At the PBEsol level, Mg2SSe [#8] shows a calculated minimum vertical band gap of 2.766 eV.
At the HSE06+D3(BJ) level, CdZnSeTe [#156] shows a calculated minimum vertical band gap of 0.815 eV.
At the PBE0@PBE level, PbGa2O4 [#9] (-1.5% biaxial strain in the (001) plane) shows a calculated minimum vertical band gap of 5.550 eV.
According to HSE06@PBE, SrPbCl4 [#166] (+1.5% uniaxial strain along [11-20]) has a calculated minimum vertical band gap of 5.283 eV.
At the PBE0@PBE level, 2H-AgAlO2 (+1.5% biaxial strain in the (0001) plane) shows a calculated minimum vertical band gap of 4.978 eV.
At the B3LYP level, CsBa2PI2 [#187] shows a calculated minimum vertical band gap of 2.387 eV.
At the PBE level, Hf2ZrO6 [#164] (on the lattice of Hf2TiO6) shows a calculated minimum vertical band gap of 3.949 eV.
According to PBEsol, In2GaP2As [#156] has a calculated minimum vertical band gap of 0.354 eV.
At the PBEsol level, Y2ScGaN4 [#160] (on the lattice of Y2ScInN4) shows a calculated minimum vertical band gap of 1.389 eV.
According to AM05, CdB2HfO6 [R-3] (at 1.5 GPa) has a calculated minimum vertical band gap of 4.634 eV.
According to PBE, cinnabar-type HgTe (+0.75% biaxial strain in the (0001) plane) has a calculated minimum vertical band gap of 0.639 eV. When unstrained HgTe (F-43m) is measured, the band gap is 0 eV (a semimetal, at an unstated temperature).
According to PBE, Cs2Zn3N2Se [#191] has a calculated minimum vertical band gap of 0.267 eV.
According to r2SCAN, LiNbO3-type NiTiO3 (+2% biaxial strain in the (0001) plane, other dimensions held) has a calculated minimum vertical band gap of 2.330 eV.
At the PBEsol level, InGa2Al3N6 [P3m1] (-2.4% biaxial strain in the (11-20) plane) shows a calculated minimum vertical band gap of 1.094 eV.
According to GW (G0W0@PBE), NaCl-type CsCl has a calculated minimum vertical band gap of 7.558 eV. Experimentally, CsCl (CsCl type, Pm-3m) has a band gap of 8.3 eV (mostly low-temperature values).
According to HSE06@PBE, HfSn2GeO8 [#8] has a calculated minimum vertical band gap of 3.843 eV.